Calculated properties

r²SCAN predicts that CuIn₂AsSe₂ (I4̄m2, No. 119) has a mean atomic volume of 25.9 Å3/atom. HSE gives Sr₄ZnIn (P4/mmm, No. 123) (-2.4% uniaxial strain along [001]) a mean atomic volume of 39.6 Å3/atom. PET-OMAD-S (machine-learned potential) gives LaCu₄Ga (Cmmm, No. 65) a mean atomic volume of 15.8 Å3/atom. r²SCAN gives Al₂TaNbO₈ (Immm, No. 71) a mean atomic volume of 10.3 Å3/atom. r²SCAN predicts that Sr₄Pd₄SbAs₃ (Imm2, No. 44) has a mean atomic volume of 24.7 Å3/atom. PET-OMAD-S (machine-learned potential) predicts that MgHg2Zn2Se5 (Imm2) has a mean atomic volume of 25.6 Å3/atom. AM05 gives YAgS₂ (P2/m, No. 10) a mean atomic volume of 22.5 Å3/atom. GGA-PBEsol predicts that MgZrN2 (Pnma) has a mean atomic volume of 13.1 Å3/atom. GGA-PBEsol gives NbNi₂ (Immm, No. 71) a mean atomic volume of 12.6 Å3/atom. PBEsol+D3(BJ) gives zinc-blende ZnS (F-43m) (-2% uniaxial strain along [001]) a mean atomic volume of 18.6 Å3/atom. Experiment gives unstrained ZnS (F-43m) a volume of 20.51 Å³/atom (diffraction). r2SCAN+rVV10 predicts that MgPd₃Au₂ (P3̄m1, No. 164) has a mean atomic volume of 15.8 Å3/atom. HSE predicts that BaN₂ (I4/mmm, No. 139) has a mean atomic volume of 18.4 Å3/atom. As measured, BaN2 (C2/c) has a volume of 18.37 Å³/atom (295 K, diffraction). r2SCAN+D3(BJ) predicts that SrPtO3 (Cmcm) has a mean atomic volume of 12.3 Å3/atom. LDA predicts that NbRhPb (F4̄3m, No. 216) has a mean atomic volume of 19.7 Å3/atom. r²SCAN predicts that MoCuNi₂ (Pmm2, No. 25) has a mean atomic volume of 12.0 Å3/atom. r²SCAN gives HfTiSi (P4/nmm, No. 129) a mean atomic volume of 17.1 Å3/atom. SevenNet-0 (machine-learned potential) gives Ta₇Ir (I4/mmm, No. 139) a mean atomic volume of 17.6 Å3/atom. SevenNet-0 (machine-learned potential) predicts that Rh₅Zn (P4/mmm, No. 123) has a mean atomic volume of 14.3 Å3/atom. PET-OMAD-S (machine-learned potential) gives HfSnGe₂O₈ (Cmmm, No. 65) a mean atomic volume of 10.9 Å3/atom. rVV10 gives SiI₄ (I4̄2m, No. 121) a mean atomic volume of 41.6 Å3/atom. In experiments on SiI4 (Pa-3), the volume is 42.98 Å³/atom (diffraction). LDA predicts that BeGeN₂ (I4̄2d, No. 122) (-0.8% biaxial strain in the (100) plane) has a mean atomic volume of 9.0 Å3/atom. r2SCAN+rVV10 predicts that TaRuCoZn (F4̄3m, No. 216) has a mean atomic volume of 13.4 Å3/atom. LDA gives Lu₃AlN (Pm3̄m, No. 221) a mean atomic volume of 18.6 Å3/atom. r²SCAN predicts that Pd₂AgAl (P4/mmm, No. 123) has a mean atomic volume of 15.1 Å3/atom. PET-OMat-S (machine-learned potential) gives MnFeGa (I4mm) a mean atomic volume of 12.5 Å3/atom. r²SCAN gives Be₂Al₂Si₂P₅N (P1, No. 1) a mean atomic volume of 16.0 Å3/atom. vdW-DF-cx predicts that Al2B2N2SbAs (Cm) has a mean atomic volume of 13.7 Å3/atom. r2SCAN+D3(BJ)+SOC gives HfZr₂Rh₆Ga₃ (Immm, No. 71) (at 7.5 GPa) a mean atomic volume of 14.7 Å3/atom. r²SCAN predicts that ZrNb₃C₄ (Cmmm, No. 65) has a mean atomic volume of 11.6 Å3/atom. HSE predicts that TaAlIr₃ (Cmcm, No. 63) has a mean atomic volume of 14.8 Å3/atom. N12 gives InAuCu2Sn8 (I4/mmm) a mean atomic volume of 24.6 Å3/atom. GGA-PBEsol predicts that KAuO₂ (C2/m, No. 12) has a mean atomic volume of 16.5 Å3/atom. Measurements on KAuO2 (Pmmm) find a volume of 15.75 Å³/atom (diffraction).